At the DFT (PBEsol) level, InBaH$_{3}$ (space group Pm$\bar{3}$m) shows a density of states within about 0.2 eV of the Fermi energy of 0.396 states/eV per atom.

According to r2SCAN meta-GGA, Ge3C (space group P21/m) has a density of states within about 0.2 eV of the Fermi energy of 0.154 states/eV per atom.

According to DFT (PBE), Ni$_{4}$Si$_{3}$Ge (space group Pm) has a density of states within about 0.2 eV of the Fermi energy of 0.302 states/eV per atom.

At the DFT (PBEsol) level, L11 PtCo (space group R-3m) shows a density of states within about 0.2 eV of the Fermi energy of 1.030 states/eV per atom, a ⟨v$_{F}$⟩ of 4.003 10⁵ m/s, a spin polarization P close to the Fermi level of -64.30 %, a largest single-site spin moment (m$_{max}$) of 1.848 Bohr magnetons, a free-carrier plasma energy averaged over all directions of 6.940 eV and a Drude plasma frequency for light polarized in the basal plane of 7.575 eV. In experiments on PtCo (P4/mmm), the ordered moment is 1.7 μB (powder, for Co, neutron diffraction).

According to DFT (PBE), Sr2HfRuO6 (space group I4/m) has a density of states within about 0.2 eV of the Fermi energy of 0.281 states/eV per atom, a spin polarization P close to the Fermi level of -98.67 % and a largest single-site spin moment (m$_{max}$) of 1.401 Bohr magnetons.

According to AM05, titanium (Ti) (space group Fm$\bar{3}$m) has a density of states within about 0.2 eV of the Fermi energy of 1.642 states/eV per atom, a ⟨v$_{F}$⟩ of 3.552 10⁵ m/s, a G$_{Hill}$ of 34.30 GPa, a polycrystalline Young's modulus (Hill) of 93.82 GPa, an elastic stiffness constant C$_{11}$ of 136.1 GPa and an elastic stiffness constant C$_{12}$ of 109.4 GPa. When Ti (alpha, hcp, P63/mmc) is measured, the shear modulus is 44 GPa (commercially pure). When Ti (hcp, P63/mmc) is measured, the Young's modulus is 106 GPa.

At the RPBE level, TiMoSi (space group P-62m) (on the lattice of TiCoSi) shows a density of states within about 0.2 eV of the Fermi energy of 0.960 states/eV per atom.

At the DFT (PBEsol) level, TiNbO$_{4}$ (space group P$\bar{4}$m2) (at p = 3 GPa) shows a density of states within about 0.2 eV of the Fermi energy of 0.707 states/eV per atom, a spin polarization P close to the Fermi level of 84.03 % and a largest single-site spin moment (m$_{max}$) of 0.349 Bohr magnetons.

According to GFN1-xTB (tight binding), carborundum (SiC) (space group I$\bar{4}$m2) ((001)-plane biaxial strain: +2%) has a density of states within about 0.2 eV of the Fermi energy of 0.292 states/eV per atom, an energy difference ΔE with respect to the unstrained lattice of 2.013 meV/atom and a mean biaxial stress (tension positive) of 1.671 GPa.

At the DFT (PBEsol) level, VMoN2 (space group P-6m2) (+2% biaxial strain in the (0001) plane) shows a density of states within about 0.2 eV of the Fermi energy of 0.567 states/eV per atom, an energy difference ΔE with respect to the unstrained lattice of 15.35 meV/atom and a mean biaxial stress (tension positive) of 13.04 GPa.

According to DFT (PBE), PbGe (space group F$\bar{4}$3m) has a density of states within about 0.2 eV of the Fermi energy of 0.165 states/eV per atom and a ⟨v$_{F}$⟩ of 8.111 10⁵ m/s.

At the DFT (PBEsol) level, MgAu (space group R$\bar{3}$m) shows a density of states within about 0.2 eV of the Fermi energy of 0.331 states/eV per atom and a ⟨v$_{F}$⟩ of 10.54 10⁵ m/s.